First-principles data

BiInSe3 (space group R3m), two-dimensional crystal, 2L
functional: HSE06@PBE
remark: doubtful
electron affinity (EA): 4.38 eV

CoGeRuSi(0 0 1) (space group P21), 14.1 Å thick film
functional: DFT (PBEsol)
vacuum work function: 4.68 eV

scheelite-type INaO4(0 0 1), 8.8 Å thick film
functional: DFT (PBEsol)
E_vac − E_VBM: 8.22 eV

WMoS2Se2 (space group Cm), sheet, 2 layers
functional: r2SCAN+D3(BJ)
harmonic average of the effective mass of holes over crystal directions: 1.187 m_e

Cl5K4Na(1 0 0) (space group C2/m), 6.4 Å thick film
functional: PET-OMat-S+D3(BJ) (machine-learned potential)
E_surf: 0.56 J m⁻²

C4Si3W (space group P3m1), Al_Si (site 3 of 6), with 16.7% aluminum
functional: SCAN
N(E) within ~0.4 eV of E_F: 0.264 states/eV per atom

Al3GaN4 (space group Pm-3m), O_i^×, supercell size: 32 atoms
functional: PBE0@PBE
theoretical largest eigenvalue gap in the neighborhood of the Fermi level: 3.946 eV
theoretical HOMO-LUMO gap: 3.946 eV
expt.: Al0.75Ga0.25N (alloy, wurtzite, P63mc): band gap = 5.25 eV (film, 300 K, deep-UV photoluminescence)

PdMg3 (space group Pm-3m), (111) surface, 9.6 Å film
functional: DFT (PBEsol)
remark: doubtful
N(E) within ~0.2 eV of E_F: 0.467 states/eV per atom

CHfN2Ti2 (space group P3m1)
functional: DFT (r2SCAN)
N(E) within ~0.4 eV of E_F: 0.350 states/eV per atom

CoRuTa2(1 1 0) (space group P4/mmm), 8.5 Å thick film
functional: DFT (PBEsol)
mean distance to the closest neighbouring atom: 2.518 Å
slab thickness between the outermost nuclei: 6.593 Å
minimum atomic pair distance r_min: 2.451 Å

Cs7F8K (space group Fm-3m)
functional: B3LYP
theoretical band-gap energy: 7.51 eV

Mg3S4Zn (space group Pm-3m), V_S^× (next to 6 Mg), 32-atom cell, μ_i = μ_i(pure element)
functional: PET-OMat-S+D3(BJ) (machine-learned potential)
ΔE_f: 4.66 eV

delafossite silver aluminate (space group R-3m)
functional: TPSS
theoretical largest eigenvalue gap in the neighborhood of the Fermi level: 1.532 eV
theoretical HOMO-LUMO gap: 1.532 eV
expt.: band gap = 3.2 eV (3-layer polytype, powder, diffuse reflectance)

MoReS3Te (space group P3m1), Sb_Te, 1 out of 4
functional: optB88-vdW
remark: doubtful: it includes the strain energy of another functional's geometry
substitutional energy: -0.25 eV

AgAuSb (space group P4/nmm), Ni_Ag, 1 out of 8
functional: DFT (PBEsol)
N(E) within ~0.4 eV of E_F: 0.347 states/eV per atom

IInTe, two-dimensional crystal
functional: HSE06@PBE
E_vac − E_VBM: 6.68 eV

AlB2-type yttrium disilicide, In_Si, 1 out of 16
functional: AM05
N(E) within ~0.4 eV of E_F: 0.491 states/eV per atom

Al3As3Ga2P2(1 0 0) (space group Imm2), 8.0 Å thick film
functional: PBE+D3(BJ)
electron affinity (EA): 4.12 eV

Ga3Te2Se (space group Cm)
functional: r2SCAN+D3(BJ)
electron effective mass: 0.24 m_e

MoSi4W (space group Cmmm)
functional: SevenNet-l3i5 (machine-learned potential)
remark: without LO-TO splitting
highest phonon wavenumber at q = 0 (without LO–TO splitting): 477 cm⁻¹

AlInSb2(11-20) (space group P3m1), 4.5 Å thick film
functional: HSE06@PBE
theoretical band-gap energy: 1.99 eV

Sr2OS (space group R-3m), (11-20) surface, 5.9 Å film
functional: PBE0@PBE
electron affinity (EA): 1.71 eV

ruthenium dioxide(0 0 1) (space group P42/mnm), 6.2 Å thick film
functional: DFT (PBEsol)
mean distance to the closest neighbouring atom: 1.853 Å
slab thickness between the outermost nuclei: 4.520 Å
minimum atomic pair distance r_min: 1.819 Å

CrNbC2 (space group P-6m2), (11-20) surface, 4.4 Å film
functional: DFT (r2SCAN)
remark: doubtful
N(E) within ~0.2 eV of E_F: 1.076 states/eV per atom